Crystal & Symmetry & System & Theory & Remark & Cell volume per atom [A^3/atom] & experimental value \\
\hline
YScInN3 & I4mm & -3% biaxial strain in the (100) plane & SCAN & - & 12 & - \\
Mg3SeTe2 & P3m1 & - & DFT (PBEsol) & - & 31 & - \\
AlIr3 & P-3m1 & - & DFT (PBE) & - & 14 & - \\
Sb2FeAlO6 & C2/m & - & PW91 & doubtful & 12 & - \\
indium bismuthide & Pmmn & - & DFT (PBEsol) & - & 29 & InBi (P4/nmm): volume = 29.88 Å³/atom (diffraction) \\
SnNiCoSi & P4mm & -1.5% biaxial strain parallel to (001) & DFT (r2SCAN) & - & 14 & - \\
YGdSi4 & I-4m2 & - & MACE-MPA-0 (machine-learned potential) & - & 19 & - \\
ordered PtGe0.5Si0.5 & Pmc21 & - & DFT (r2SCAN) & - & 16 & - \\